crystal & symmetry & system & lab value & theory & remark & mean atomic volume [A^3/atom] \\
\hline
Al$_{5}$As$_{2}$Bi$_{3}$ & No. 160 & - & - & PBEsol & - & 28.1 \\
NiCN2 & R-3m & -4.5% biaxial strain in the (0001) plane & unstrained NiCN2 (P63/mmc): volume = 9.98 Å³/atom (293 K, diffraction) & MACE-MPA-0 (machine-learned potential) & - & 9.0 \\
CuZn$_{2}$Ga & No. 25 & - & - & LDA & - & 13.3 \\
MgSc$_{2}$Ti & No. 123 & - & - & SCAN & - & 21.9 \\
TaRh$_{2}$B$_{4}$ & No. 71 & +0.75% uniaxial strain along [001] & - & HSE06 & - & 9.4 \\
GaBAsSb & No. 25 & - & - & LDA & - & 20.2 \\
PtTiCu$_{2}$ & No. 65 & - & - & EAM (force field) & doubtful: it relaxed to a cell whose proportions differ from the given one's by over 8% & 13.5 \\
Pb3SnO6 & R-3 & - & - & LDA & - & 13.8 \\
ordered ZnSe$_{0.75}$Te$_{0.25}$ & No. 156 & - & - & Stillinger-Weber (force field) & - & 24.3 \\
AgNbO3 & P4mm & - & AgNbO3 (Pbcm): volume = 12.15 Å³/atom (292 K, diffraction) & HSE06 & - & 12.5 \\
Hf$_{2}$GaN & No. 160 & at 5 GPa & - & OFR2 & - & 14.7 \\
NbRe4 & I4/mmm & - & - & r2SCAN+SOC & - & 15.4 \\
Mn$_{2}$CoGa & No. 216 & +2.4% biaxial strain in the (001) plane & - & r2SCAN & - & 12.9 \\
Y$_{4}$Ti$_{4}$Pb$_{3}$Ge & No. 107 & - & - & PET-OMat-S (machine-learned potential) & - & 24.1 \\
HfPd$_{6}$In & No. 123 & - & - & HISS & - & 15.9 \\
Ir$_{6}$Zn$_{3}$ZrAl$_{2}$ & No. 71 & - & - & PET-OMat-S (machine-learned potential) & - & 14.5 \\